FeRuRhSn (F-43m), 119Sn Mössbauer spectrum / DFT-r2SCAN / Sn isomer shift δ (vs. CaSnO3 or SnO2) 1.22 mm/s / Mössbauer quadrupole splitting of tin 0.00 mm/s
FeBe4Al (F-43m) / DFT-r2SCAN / density of electronic states at ε_F 0.26 per eV per atom
TaMoCo (Ima2) / DFT-r2SCAN / Ta 5d PDOS at E_F (states/eV/Ta atom) 0.80 / Mo 4d PDOS at E_F (states/eV/Mo atom) 1.08 / Co 3d PDOS at E_F (states/eV/Co atom) 0.67
tetragonal Sc2Mg3AgAu2 (P-4m2, #115) / DFT-r2SCAN / Bader volume averaged over Sc sites 12.0 Å3 / Bader volume averaged over Mg sites 7.5 Å3 / Bader volume averaged over Ag sites 25.6 Å3 / Bader volume averaged over Au sites 39.4 Å3
hexagonal ordered MoTe0.5Se1.5 (P-6m2, #187) / r2SCAN+rVV10 / calculated band gap 0.64 eV; vs experiment: MoTe0.5Se1.5 (alloy, P63/mmc): optical gap = 1.42 eV (1 layer, photoluminescence peak)
SrCa2CoF8 (P2/m) / r2SCAN+U / Bader volume averaged over Sr sites 15.5 Å3 / Bader volume averaged over Ca sites 11.4 Å3 / Bader volume averaged over Co sites 10.0 Å3 / Bader volume averaged over F sites 13.9 Å3
Rb2PbPuSe4 (P2/m) / r2SCAN+rVV10 / ΔH_f -1.37 eV atom⁻¹
triclinic YAg2CuF8 (P-1, #2) / r2SCAN+U / intraband plasma frequency 0.63 eV / rms Fermi velocity ⟨v_F²⟩^(1/2) 0.84 ×10⁵ m/s / ρ_0λ product 112 ×10⁻¹⁶ Ω m² / smallest intraband plasma frequency 0.34 eV / highest plasma frequency ω_p in any direction 0.88 eV / ρλ along the most favorable axis 60.4 ×10⁻¹⁶ Ω m²